Calculated properties

When Zn₂TeS in #115 is calculated with GGA-PBEsol (remark: doubtful), the static dielectric constant ε_0 is 11.0. We ran GGA-PBE on MgCaF₄ in #109 and found that its static dielectric constant ε_0 is 7.0. When GaLiCs₂H₄F₂ in #12 is calculated with r²SCAN, the static dielectric constant ε_0 is 8.2. When BeBr₂ in #72 is calculated with PBE+D3(BJ), the static dielectric constant ε_0 is 4.1. When SnTiSr₂O₆ in #87 is calculated with GGA-PBE, the static dielectric constant ε_0 is 35.5. We ran GGA-PBE on GaInZnTe₄ in #82 (remark: doubtful) and found that its static dielectric constant ε_0 is 13.9. We ran r²SCAN on wolframite-type TaInO₄ and found that its static dielectric constant ε_0 is 17.0. When MgZn3O4 in Amm2 is calculated with GGA-PBEsol (remark: doubtful), the static dielectric constant ε_0 is 8.9. When NbTaLi₂O₆ in #146 is calculated with LDA, the static dielectric constant ε_0 is 39.9. When α-KHF₂ in #140 is calculated with GGA-PBEsol, the static dielectric constant ε_0 is 6.0. We ran GGA-PBE on zinc-blende ZnS and found that its static dielectric constant ε_0 is 9.5. When ZnS (F-43m) is measured, the static permittivity is 8.3 (β). We ran r²SCAN on CaMg2AsN in C2/m (remark: doubtful) and found that its static dielectric constant ε_0 is 10.1. When SnMg₄SiO₈ in #216 is calculated with r²SCAN, the static dielectric constant ε_0 is 9.2. We ran GGA-PBEsol on VIn₂PO₈ in #38 and found that its static dielectric constant ε_0 is 9.2. We ran GGA-PBEsol on PbF2 in Fm-3m (remark: doubtful) and found that its static dielectric constant ε_0 is 27.5. Experimentally, it has a static permittivity of 29 (fluorite, single crystal, 298 K). We ran GGA-PBEsol on AlGaN₂ in #160 and found that its static dielectric constant ε_0 is 9.4. When Mg₃CdTe₄ in #6 is calculated with GGA-PBEsol, the static dielectric constant ε_0 is 8.7. We ran GGA-PBEsol on Pb2ZrTiO6 in R3m and found that its static dielectric constant ε_0 is 140.1. Experimentally, PbZr0.5Ti0.5O3 (alloy, P4mm) has a static permittivity of 641 (298 K, capacitance bridge). We ran GGA-PBEsol on SnGeS₃Se in #1 and found that its static dielectric constant ε_0 is 10.3. When MgS in #216 is calculated with GGA-PBE, the static dielectric constant ε_0 is 6.7. In the lab, MgS (rock salt, Fm-3m) shows a static permittivity of 11. We ran GGA-PBEsol on alpha-PbO2-type SnO₂ (remark: doubtful) and found that its static dielectric constant ε_0 is 12.9. In experiments on SnO2 (cassiterite, P42/mnm), the static permittivity is 13 (natural mineral grains). When LiNaSe in #216 is calculated with GGA-PBE, the static dielectric constant ε_0 is 8.7. When Al3AsPSb in C2221 is calculated with GGA-PBEsol (remark: doubtful), the static dielectric constant ε_0 is 12.1. When InAlS₃ in #161 is calculated with GGA-PBEsol, the static dielectric constant ε_0 is 18.0. We ran GGA-PBEsol on cubic CaF₂ and found that its static dielectric constant ε_0 is 8.0. When it is measured, the static permittivity is 6.79 (fluorite, radio frequency). When Al4As3P in P-43m is calculated with GGA-PBE, the static dielectric constant ε_0 is 11.3. We ran r²SCAN on Li₈S₃O in #221 and found that its static dielectric constant ε_0 is 10.6. We ran GGA-PBEsol on CoIn₂Na₃O₆ in #12 (remark: doubtful) and found that its static dielectric constant ε_0 is 11.5. When PbHfSi₄N₈ in #1 is calculated with GGA-PBE (remark: doubtful), the static dielectric constant ε_0 is 17.9. When Al₂Ga₄P₅As in #8 is calculated with GGA-PBEsol, the static dielectric constant ε_0 is 12.1. When LiMg4B3N6 in Im-3m is calculated with r²SCAN, the static dielectric constant ε_0 is 26.0. When InScYN₃ in #44 is calculated with GGA-PBE, the static dielectric constant ε_0 is 62.5.